HSE gives Ag$_2$Au$_2$Sn in Cm, #8 an atomic volume of 19 Å3/atom.
r²SCAN gives Zr2Pt2Ga in C2/c an atomic volume of 18 Å3/atom.
r²SCAN gives NbMn$_4$P$_2$ in P4$_2$/mnm, #136 an atomic volume of 12 Å3/atom.
PET-OMat-S (machine-learned potential) predicts that V$_9$Mo$_2$ in C2/m, #12 has an atomic volume of 14 Å3/atom.
PET-OMat-S (machine-learned potential) gives La$_3$Y$_5$Ge$_3$Se$_5$ in Cm, #8 an atomic volume of 27 Å3/atom.
r²SCAN gives CsHgInCl6 in P312 an atomic volume of 35 Å3/atom.
GGA-PBEsol predicts that cubic dizirconium carbide has an atomic volume of 17 Å3/atom.
r2SCAN+rVV10 gives YbZnSn in P6$_3$mc, #186 an atomic volume of 22 Å3/atom. When it is measured, the volume is 23.32 Å³/atom (diffraction).
r²SCAN predicts that pyrite-type GeN$_2$ has an atomic volume of 9 Å3/atom.
r²SCAN predicts that LaYAgCu in F-43m, #216 has an atomic volume of 24 Å3/atom.
PET-OMAD-S+D3(BJ) (machine-learned potential) gives Hf3N4 in Pnma an atomic volume of 12 Å3/atom. Experimentally, Hf3N4 (I-43d) has a volume of 10.75 Å³/atom (diffraction).
r²SCAN gives Sc$_8$Te$_3$S$_5$Se$_2$ in P1, #1 an atomic volume of 23 Å3/atom.
PET-MAD-S 1.6 (machine-learned potential) gives Ta$_3$W$_5$ in P4/mmm, #123 an atomic volume of 17 Å3/atom.
HSE predicts that Ruddlesden-Popper Sr2TiO4 in I4/mmm has an atomic volume of 14 Å3/atom. When it is measured, the volume is 13.58 Å³/atom (diffraction).
Stillinger-Weber (force field) predicts that Zn2CdHgTe2Se2 in C2 has an atomic volume of 28 Å3/atom.
r²SCAN predicts that TaVB$_2$ in Pm, #6 has an atomic volume of 10 Å3/atom.